| Compound | Symmetry | Case | experimental value | Method | Remark | Result |
|---|---|---|---|---|---|---|
| AlCu4(101) | I4/m | 9.2 Å film | - | N12 | doubtful: it includes the strain energy of another functional's geometry | surface energy per unit area 1.76 J m-2 |
| NO2Tl | P3121 | - | - | hybrid DFT (HSE06) | - | calculated bandgap 3.23 eV |
| HfMoO4 | I41/amd | - | - | TASK | - | largest single-site spin moment (m_max) 1.920 Bohr magnetons |
| HgZnS2 | Cm | (010) surface, 5.9 Å film | - | DFT (r2SCAN) | - | E_vac − E_CBM 4.21 eV |
| CGe4Si | I-4m2 | Ge-site Ga (next to 2 C and 2 Ge), 1 in 20 | - | OFR2 | - | density of electronic states g(E) within roughly 0.4 eV on either side of the Fermi level 0.140 states/eV per atom |
| Cu2Si2Sr | I4/mmm | Cu-site Li, 1 in 10 | - | DFT-PBEsol | - | density of electronic states g(E) within roughly 0.4 eV on either side of the Fermi level 0.333 states/eV per atom |
| Ti3Ni3Ge2Si | P-62m | (10-10) surface, 10.7 Å film | - | HSE12s | - | work function φ 3.64 eV |
| GeSi2(110) | I41/amd | 9.6 Å film, hydrogen-capped | - | WC | - | E_vac − E_VBM 4.93 eV |
| MgZn2O3 | Amm2 | Fe substituting for Zn (site 3 of 4), 1 in 8 | - | DFT (r2SCAN) | - | net magnetic moment of the simulation cell (spin only) 4.062 Bohr magnetons; largest single-site spin moment (m_max) 3.433 Bohr magnetons |
| HfNbCS | P-6m2 | (11-20) surface, 6.6 Å film | - | HISS | doubtful: it includes the strain energy of another functional's geometry | surface energy per unit area 2.37 J m-2 |
| ordered In0.2Ga0.8N | Cm | Ga-site Mn (site 3 of 4), 1 in 12 | - | DFT (LDA) | - | net magnetic moment of the simulation cell (spin only) 4 Bohr magnetons; largest single-site spin moment (m_max) 3.324 Bohr magnetons |
| Sc6Te3S2 | C2 | - | - | PET-OMat-S (machine-learned potential) | - | Hill shear modulus 24.67 GPa; Hill-averaged Young's modulus 64.47 GPa; maximum zone-centre phonon frequency ω_max of the modelled cell 334.9 cm⁻¹; Voigt-Reuss-Hill Poisson ratio ν_VRH 0.307; polycrystalline longitudinal elastic wave velocity vl 4.393 km s⁻¹; aggregate shear-wave velocity VS 2.320 km s⁻¹ |
| ordered W0.4Mo0.6S2 | Cm | atomically thin sheet, 1 layer | W0.4Mo0.6S2 (alloy, P63/mmc): optical gap 1.83 eV (film, 5.2 nm, A exciton peak in optical transmission) | r²SCAN+D3(BJ) | - | calculated Eg^dir 1.835 eV |
| CuF5Hg | C2/m | - | - | HSE03 | doubtful | calculated largest gap near EF 2.087 eV |
| Y5Si3 | P63/mcm | Pb substituting for Si, 1 in 12 | - | DFT (r2SCAN) | - | substitution energy 0.34 eV |
| Ag3Au3Ga | P63/m | Ga-site Pb, 1 in 4 | - | BEEF-vdW | - | substitution energy 0.49 eV |